DFT results

When monoclinic Bi6S2Se2Te5 [C2/m] is calculated with HSE06+D3(BJ), the calculated energy gap is 0.9 eV. When tetragonal Ga2Te5 (digallium pentatelluride) [I4/m] is calculated with r2SCAN, the calculated energy gap is 1.3 eV. When Ga2Te5 (I4/m) is measured, the smallest direct gap is 1.36 eV (film, optical absorption corrected for scattering). When trigonal ZrTiVN3 (zirconium titanium vanadium nitride) [P3m1] (+1.6% equibiaxial strain in (0001)) is calculated with revTPSS, the calculated energy gap is 0.0 eV. We ran LDA on triclinic AlSb2Se [P-1] (at the lattice parameters of InSb2Se) and found that its calculated energy gap is 0.5 eV. We ran MVS on triclinic NaSeO4 [P-1] and found that its calculated energy gap is 4.4 eV. We ran HISS on monoclinic intermetallic La4Zn4Al3In [Pm] ([100] axis strained uniaxially by -1.5%) and found that its calculated energy gap is 0.0 eV. We ran HSE06+D3 on monoclinic C4H7BrClNS2 [Cc] (P = 1 GPa) and found that its calculated energy gap is 3.6 eV. We ran evGW0@r2SCAN on cubic Ba3TiO5 (barium titanium oxide) [P-43m] and found that its calculated energy gap is 3.7 eV. When BaCu2Se2 [Pnma] (+3% biaxial strain in the (001) plane, other dimensions held) is calculated with evGW@r2SCAN, the calculated energy gap is 1.2 eV. As measured, BaCu2Se2 (Pnma) has an optical gap of 1.8 eV (roughly, at room temperature, by optical transmission and diffuse reflectance, on a polycrystal). When monoclinic intermetallic V2W2Mo3 [C2/m] is calculated with r2SCAN, the calculated energy gap is 0.0 eV. We ran sX-LDA on triclinic C6H16Ga2Cl4N2 [P-1] (at the lattice parameters of C6H16Al2Cl4N2) and found that its calculated energy gap is 5.7 eV. We ran HSE06 on GdInS2 [R-3m] and found that its calculated energy gap is 1.3 eV.